Calculated properties

B-Nb2O5 (C2/c), +2% uniaxial strain along [010]
functional: GLLB-SC
computed band gap: 4.84 eV
expt.: unstrained Nb2O5 (U3O8 type): band gap 3.3 eV

Hf5Ti3N8 (C2/m)
functional: MACE-MPA-0 (machine-learned potential)
remark: without LO-TO splitting
highest zone-center phonon: 555 cm-1

rhombohedral WSTe (R3m, No. 160), -0.5% biaxial strain parallel to (0001)
functional: PBE+D3(BJ)
remark: without LO-TO splitting
highest zone-center phonon: 395 cm-1

rhombohedral V2MnCoAs2 (R3m, No. 160), -4.5% biaxial strain parallel to (11-20)
functional: PET-OMat-S (machine-learned potential)
lowest optical phonon at the zone centre (negative if imaginary): 124.4 cm⁻¹

rhombohedral Mg2ScAl3O8 (R-3m, No. 166)
functional: MACE-MPA-0 (machine-learned potential)
lowest optical phonon at the zone centre (negative if imaginary): 181.8 cm⁻¹

TlGaTe2, atomically thin sheet, uniaxial strain εyy = +0.75%, y in-plane and ⊥ shortest lattice vector
functional: GGA-PBE
remark: doubtful
electron affinity: 4.02 eV

trigonal Zn4S3Se (P3m1, No. 156)
functional: PET-OMAD-S+D3(BJ) (machine-learned potential)
elastic constant C44: 25.92 GPa

BaZnNF (P4/nmm)
functional: GGA-PBE
volume: 16.5 Å³/atom

monoclinic LiPd2FeO4 (C2/m, No. 12), +3% biaxial strain parallel to (010)
functional: LDA
density of states within about 0.2 eV of the Fermi level: 0.471 states/eV per atom
spin polarisation near the Fermi level: -18.29 %
largest spin moment on one atom: 1.788 μB

BO2N (Pmm2)
functional: HSE06@PBE
computed smallest direct gap: 2.512 eV

trigonal MgZn3O4 (P3m1, No. 156)
functional: SevenNet-l3i5 (machine-learned potential)
formation energy: -1.74 eV/atom

rock-salt TiN (Fm-3m)
functional: r²SCAN
density of states within about 0.2 eV of the Fermi level: 0.414 states/eV per atom
mean Fermi velocity: 7.203 10⁵ m/s

cubic In2Si2O7 (Fd-3m, No. 227)
functional: PBE+SOC
volume: 9.9 Å³/atom
expt.: In2Si2O7 (C2/m): volume 11.89 Å³/atom (300 K, diffraction)

hexagonal CaHgGeSe3 (P-6, No. 174)
functional: LDA
remark: doubtful: it includes the strain energy of another functional's geometry
formation energy: -0.46 eV/atom

hexagonal HfSiC2 (P63mc, No. 186)
functional: GGA-PBE
volume: 13.4 Å³/atom

3R-GaSe
functional: HSE06@PBE
computed smallest direct gap: 1.694 eV
expt.: band gap 2.0 eV

wurtzite CdTe (P63mc), +1.6% biaxial strain in the (0001) plane
functional: GGA-PBEsol
lowest optical phonon at the zone centre (negative if imaginary): 28.15 cm⁻¹

Al3BiAsSb (P3m1)
functional: r²SCAN
volume: 28.0 Å³/atom

Na2MgSiO4 (C2221)
functional: GGA-PBEsol
volume: 12.9 Å³/atom
expt.: Na2MgSiO4 (Pc): volume 12.65 Å³/atom (diffraction)

GeAsSe, sheet, -1% uniaxial strain in its plane, at right angles to a shortest lattice vector
functional: GGA-PBEsol
ionization potential: 5.69 eV

monoclinic InGa3O6 (Cm, No. 8), pressure: 6 GPa
functional: GGA-PBEsol
lattice constant a: 11.13 Å
lattice constant b: 3.058 Å
lattice constant c: 6.429 Å
density: 6.609 g/cm³
mean distance to the nearest neighbour: 1.912 Å
shortest distance from In to its first shell of neighbours: 2.037 Å

MgGeO3 (R32), at 4 GPa
functional: SevenNet-0+D3(BJ) (machine-learned potential)
volume: 9.5 Å³/atom
expt.: MgGeO3 (C2/c) at ambient pressure: volume 10.88 Å³/atom (293 K, diffraction)

W2MoSi6 (C222), +2.4% biaxial strain in the (100) plane
functional: GGA-PBE
longest distance from Mo to its first shell of neighbours: 2.766 Å
strain normal to the (100) plane: -1.140 %

orthorhombic CoNi4Si10 (Immm, No. 71), -2% biaxial strain parallel to (100)
functional: r²SCAN
density of states within about 0.4 eV of the Fermi level: 0.175 states/eV per atom
energy relative to the unstrained cell: 10.36 meV/atom
mean in-plane stress, positive in tension: -6.611 GPa

orthorhombic Mn4SeTe3 (Pmm2, No. 25)
functional: LDA
computed band gap: 0.22 eV

orthorhombic SnGeO4 (Cmmm, No. 65), +3% (001) biaxial strain, out-of-plane dimension fixed
functional: PBE+D3(BJ)
energy relative to the unstrained cell: 22.79 meV/atom
mean in-plane stress, positive in tension: 10.42 GPa

hexagonal Ir2GaAs (P-6m2, No. 187)
functional: PET-OMAD-S (machine-learned potential)
formation energy: -0.17 eV/atom

monoclinic SnGeS2 (Pm, No. 6)
functional: LDA
bulk modulus: 47 GPa

monoclinic ZrTi3Si2Ge2 (Pm, No. 6), -1.5% biaxial strain parallel to (001)
functional: GGA-PBE
density of states within about 0.2 eV of the Fermi level: 0.395 states/eV per atom

hexagonal NbP (P63/mmc, No. 194), initialized in the wurtzite phase
functional: r²SCAN
remark: doubtful: it includes the strain energy of another functional's geometry
energy relative to the I41md structure: 426.6 meV/atom

trigonal MgCd3S2Te2 (P3m1, No. 156)
functional: PET-OMAD-S (machine-learned potential)
lowest optical phonon at the zone centre (negative if imaginary): 25.45 cm⁻¹

trigonal AuIn2 (P-3m1, No. 164)
functional: GGA-PBE
remark: doubtful: it includes the strain energy of another functional's geometry
formation energy: -0.10 eV/atom
expt.: AuIn2 (Fm-3m): formation enthalpy -18 kcal/mol (298.15 K)